Simulation summary

- TiNb2C2 (Fddd): DFT-r2SCAN theoretical density 6.69 g/cc, formation energy ΔE_cp relative to the most competing phases 12 meV/atom, cohesive energy 7.29 eV/atom, total DOS at the Fermi energy 0.44 per eV per atom
- cubic Na3AsSe3 (P213, No. 198): r²SCAN+rVV10 net magnetic moment μ 0.00 μB per atom
- rhombohedral CuTi6N4 (R-3m, No. 166), neutral N vacancy defect: DFT-r2SCAN total magnetic moment change ΔM upon vacancy formation 0.00 μB
- hexagonal Mn2Al5 (P63/mmc, No. 194): DFT-r2SCAN G-modulus 74 GPa, Young's modulus of elasticity 180 GPa
- hexagonal CaY5In3 (P63/mcm, No. 193): DFT-r2SCAN volume per atom 28.6 A^3/atom
- Ba4SnS5 (I4): r²SCAN+rVV10 theoretical density 4.39 g/cc, formation energy ΔE_cp relative to the most competing phases 40 meV/atom, cohesive energy 4.80 eV/atom
- monoclinic strontium aluminum fluoride (P21/c, No. 14): DFT-r2SCAN formation energy -4.06 eV/atom
- double perovskite lanthanum magnesium titanate: DFT-HSE06 calculated minimum direct band gap 4.94 eV
- monoclinic YZr5N6 (C2/m, No. 12): DFT-PBEsol formation energy -1.92 eV/atom
- triclinic CsGeTaS5 (P-1, No. 2): DFT-HSE06 calculated minimum direct band gap 1.84 eV, calculated E_g^SOC 1.83 eV; vs lab value: CsGeTaS5 (triclinic): band gap 1.99 eV
- tetragonal Ag2BeSiSe4 (I-4, No. 82): an optimally tuned hybrid (PBE-based) tuned amount of Fock exchange in the short range 33.3 %, second central moment of the Wannier function used in the tuning procedure 2.36 Å²
- Zr3Ge (P42/n), (100) surface: DFT-r2SCAN vacuum work function 3.49 eV
- B2 cobalt aluminide (110): RPBE carbon adsorption energy calculated with the RPBE functional 2.03 eV
- cubic VNi12Ge3 (Im-3m, No. 229): DFT-r2SCAN mean formation energy of a set of vacancies 1.38 eV
- monoclinic calcium metagermanate (P21/c, No. 14): DFT-r2SCAN hole polaron level above the VBM 3.00 eV, self-trapping energy E_ST of a hole 1.167 eV
- tetragonal bismuth oxyselenide (101) (I4/mmm, No. 139): r²SCAN+rVV10 E_vac − E_VBM 4.67 eV; vs lab value: Bi2O2Se (I4/mmm): ionisation energy 5.1 eV (n-type, valence band level)
- Zn2Mo3O8 (P63mc), Ag on Zn's site: the study of a defect (r²SCAN, along one configuration coordinate) defect emission linewidth (FWHM) at room temperature 0.37 eV, defect Huang-Rhys factor S 7.4
- triclinic Ba16CaMn7I48 (P-1, No. 2): r²SCAN+U+rVV10 calculated E_gap 3.41 eV
- β-NaFeO2-type magnesium silicon nitride: GW (G0W0 from r²SCAN) calculated E_gap 6.28 eV; vs lab value: band gap 5.6 eV (X-ray emission and absorption)
- orthorhombic Cu2CdGeTe2S2 (Fmm2, No. 42): DFT-HSE06 calculated E_gap 0.80 eV
- 2H-NbTe2 (P63/mmc): r²SCAN+rVV10 volume per atom 27.4 A^3/atom; vs lab value: NbTe2 (C2/m): volume 26.20 Å³/atom (diffraction)
- Ti6O (P-31m), (11-21) surface: DFT-r2SCAN surface formation energy 2.26 J/m²
- hexagonal LaNbSi3 (P63/mmc, No. 194): DFT-r2SCAN theoretical density 5.37 g/cc, formation energy ΔE_cp relative to the most competing phases 7 meV/atom, cohesive energy 5.55 eV/atom, total DOS at the Fermi energy 0.51 per eV per atom
- tetragonal CuGaSnS4 (I-4, No. 82): DFT-r2SCAN incompressibility 45 GPa